DFT results

r²SCAN+rVV10 run on Ag5BrF4 (space group R-3m) finished: density ρ = 7.75 g/cm³, formation energy ΔEcp relative to the most competing phases = -6 meV atom⁻¹, cohesive energy of the solid = 3.11 eV/atom, N(EF) = 0.02 per eV per atom
r²SCAN, from the Fermi surface run on RhZr2 (space group P6_222) finished: average plasma frequency = 1.76 eV
rev-vdW-DF2 run on AlI5 (space group P6_3/mcm) finished: formation energy = -0.3 eV/atom
r²SCAN run on A15 OsNb3 finished: formation energy = -0.3 eV/atom
r²SCAN+rVV10 run on Sb2As2Se5I2 (space group P2) finished: mean atomic volume = 31 A^3/atom
r²SCAN run on NiLaSr2 (space group P-3m1) finished: magnetic moment = 0.2 μB/atom
PET-OMAD, anharmonic (SCPH), at 300 K (on a structure that the potential relaxed and DFT didn't) run on KF3 (space group R-3m), temperature: 300 finished: volume at 300 K from SCPH with a machine-learned potential = 21.57 A^3/atom
r²SCAN+rVV10 run on LaCuBi2 (space group P4/nmm) finished: majority-minus-minority spin polarisation of the current = 0.0 %, rms Fermi velocity = 9.55 10⁵ m/s, smallest unscreened plasma frequency for any polarisation direction = 2.17 eV, ρ × λ = 21.0 10⁻¹⁶ Ω m², ρλ along the best axis = 15.7 10⁻¹⁶ Ω m², resistivity scaling figure of merit ρ0 × λ (worst axis) = 65.4 10⁻¹⁶ Ω m²
a learned potential, harmonic, on a structure that the potential relaxed and DFT didn't run on calcium orthosilicate (space group P2_12_12_1) finished: frequency of the softest zone-centre optic mode with a machine-learning interatomic potential (negative when imaginary) = 62 1/cm, ω_max(Γ) (MLIP, no LO-TO splitting) = 998 1/cm, lowest cell-doubling zone-boundary phonon frequency (MLIP, imaginary modes shown as negative) = 35 1/cm, wavenumber of the largest imaginary mode from a machine-learned force field (written as negative, 0 if absent) = 0 1/cm, MLIP maximum phonon frequency = 1065 1/cm, average phonon frequency from a machine-learning interatomic potential = 410 1/cm
BEEF-vdW run on L12 Pt3Y finished: formation energy = -1.0 eV/atom; vs observed: formation enthalpy -347.6 kJ/mol (direct synthesis calorimetry)
r²SCAN run on CaB2C4 (space group Amm2) finished: formation energy = -0.3 eV/atom
r²SCAN run on ordered PtCd0.5Zn0.5 (space group P4/mmm) finished: bulk resistivity at room temperature = 3 μΩ cm
linear response in PBEsol run on AlZnBa2Ge2 (space group P3m1) finished: electron-phonon mass enhancement parameter λ = 0.88
r²SCAN+rVV10 run on Mo3HgTe2Se4 (space group P-6m2) finished: density ρ = 7.30 g/cm³, formation energy ΔEcp relative to the most competing phases = 50 meV atom⁻¹, cohesive energy of the solid = 3.95 eV/atom
r²SCAN+rVV10 run on thorium monotelluride (space group P6_3/mmc) finished: formation energy = -1.2 eV/atom
r²SCAN+rVV10 run on KBr2Cl (space group P4/nmm) finished: magnetic moment = 0.0 μB/atom
GGA-PBEsol run on Al2Zn (space group P-3m1) finished: logarithmic average phonon frequency ω_log = 17.5 meV, clean-limit London penetration depth = 24 nm, coherence length ξ of the defect-free superconductor = 759 nm, superconducting gap anisotropy on the Fermi surface = 27 %, λ × mean-squared phonon energy = 309 meV²
DD-r²SCANH with spin-orbit coupling run on caesium aluminate (space group Fd-3m) finished: bandgap difference (lowest direct − fundamental, DD-r2SCANH) = 0.00 eV
r²SCAN run on PdBaAs2 (space group Cmcm) finished: magnetic moment = 0.0 μB/atom
r²SCAN+U+rVV10 run on chromium oxide bromide (space group Pmmn) finished: density ρ = 4.71 g/cm³, formation energy ΔEcp relative to the most competing phases = 59 meV atom⁻¹
r²SCAN+rVV10 run on tetragonal lead(II) titanate (space group P4mm) finished: electron DOS mass = 3.20 m_0, m*e along the lightest axis = 0.61 m_0, interband spacing to the next-higher band at the electron band edge = 1.12 eV, hole density-of-states effective mass = 0.92 m_0, smallest principal effective mass of holes = 0.42 m_0, mh* along the heaviest direction = 1.02 m_0
r²SCAN+rVV10 run on Au2ThSi2 (space group I4/mmm) finished: mean atomic volume = 19 A^3/atom
GGA-PBE run on PdBiTe3 (space group R3m) finished: mean atomic volume = 29 A^3/atom
r²SCAN+rVV10 run on Rb2AgBr3 (space group Pnma) finished: electron DOS mass = 0.37 m_0, m*e along the lightest axis = 0.31 m_0, largest principal value of the conduction-band effective mass tensor = 0.43 m_0, interband spacing to the next-higher band at the electron band edge = 0.72 eV, hole density-of-states effective mass = 9.02 m_0, smallest principal effective mass of holes = 3.11 m_0